Simulation summary

Task: estimate the r2SCAN+SOC result for the (100) surface of ZrTiAs (I4/mmm) (5.6 Å film).
Answer: electronic density of states near the Fermi level (within about 0.2 eV) 1.323 states/eV per atom

Task: estimate the r2SCAN result for a (1 0 1) slab of tetragonal SrFe2P2 (I4/mmm) (3.6-Å-thick slab).
Answer: calculated electronic band gap 0.00 eV
Experimentally, bulk SrFe2P2 (I4/mmm) has a band gap of 0 eV (a metal, no gap).

Q: What does LDA give for a (1 1 0) slab of tetragonal Ta5W (P4/mmm) (6.9-Å-thick slab) (remark: doubtful: it includes the strain energy of another functional's geometry)?
A: The surface energy per unit area is 3.11 J/m^2.

Task: estimate the PBEsol result for a (1 0 0) slab of tetragonal Zr6PdIn (I4/mmm) (8.8-Å-thick slab).
Answer: electron work function 3.85 eV

Task: estimate the SCAN result for Ge2SeTe (R3m).
Answer: formation energy from the elements -0.11 eV/atom

Task: estimate the vdW-DF-C09 result for AlInB4SbAs5 (Cm) (remark: doubtful: it includes the strain energy of another functional's geometry).
Answer: E_mix (ref. Al2B4SbAs5 and In2B4SbAs5, both Cm) 30.21 meV atom⁻¹

Task: estimate the HSE06 result for a (1 0 0) slab of tetragonal MoCr4 (I4/m) (9.7-Å-thick slab) (remark: doubtful: it includes the strain energy of another functional's geometry).
Answer: surface energy per unit area 3.64 J/m^2

Q: What does r2SCAN give for Ti3Ir2NiSi3 (P-62m)?
A: The C33 is 274.2 GPa, the C44 is 92.46 GPa, the VRH Poisson's ratio is 0.343, the polycrystalline longitudinal elastic wave velocity vl is 5.855 km s⁻¹, the shear sound speed (polycrystalline) is 2.862 km s⁻¹ and the ΘD (elastic) is 398.7 K.

Q: What does r2SCAN give for trigonal CoAuCuSn3 (P-3m1)?
A: The formation energy from the elements is -0.01 eV/atom.

Q: What does r2SCAN give for a (11-20) slab of rhombohedral PtNi3 (R-3m) (3.9-Å-thick slab)?
A: The electron work function is 4.51 eV.

Q: What does rev-vdW-DF2 give for a (10-10) slab of hexagonal Ca2Pd6As3 (P-62m) (6.3-Å-thick slab) (remark: doubtful: it includes the strain energy of another functional's geometry)?
A: The surface energy per unit area is 1.12 J/m^2.

Task: estimate the r2SCAN+rVV10 result for B20 iron monogermanide.
Answer: calculated electronic band gap 0.00 eV
In the lab, it shows a band gap of 0 eV (a metal, no gap).